Computed values

MgHgZn3S5 in R3m, (11-20) surface, 7.8 Å film
functional: PBEsol
calculated energy gap: 1.90 eV

Cd3CoS2Se2 in Amm2
functional: HSE06
calculated energy gap: 1.86 eV

AlCoNiRu in F-43m, (110) surface plane, 6.1 Å thick
functional: PBEsol
calculated energy gap: 0.00 eV

CuInTe2 in P-4m2, sheet, 2 layers
functional: PBE+D3(BJ)
calculated energy gap: 0.42 eV
measured: bulk CuInTe2 (I-42d): band gap = 1.06 eV

BiSbTe3 in R3m, sheet, 1 layer
functional: PBE+rVV10L
calculated energy gap: 0.80 eV

FeCo2Ni3 in P4mm, (110) surface, 5.2 Å film
functional: r2SCAN
calculated energy gap: 0.00 eV

brookite (O2Ti), (010) surface plane, 9.2 Å thick
functional: HSE06
calculated energy gap: 4.18 eV
measured: bulk O2Ti (brookite, Pbca): band gap = 3.2 eV (approximate)

SSeSn in P3m1
functional: HSE06@PBE
calculated energy gap: 1.21 eV
measured: SSeSn (alloy, P-3m1): band gap = 1.59 eV (nanostructure, diffuse reflectance)

Al5P3Sb2 in R3m, (11-20) surface plane, 8.2 Å thick
functional: optB88-vdW
calculated energy gap: 0.96 eV

2H-WS2 in P63/mmc, sheet, 2 layers
functional: r2SCAN
calculated energy gap: 1.57 eV
measured: WS2 (pentalayer, P63/mmc): optical gap = 1.42 eV (few layers, 5 layers, photoluminescence)

M-NbO4Y
functional: r2SCAN
calculated energy gap: 4.14 eV
measured: band gap = 4.55 eV (monoclinic fergusonite, powder, UV-vis diffuse reflectance)

diamond-cubic Ge in Fd-3m
functional: HSE06
remark: doubtful: the result may owe much to the strain of another method's geometry
calculated energy gap: 0.34 eV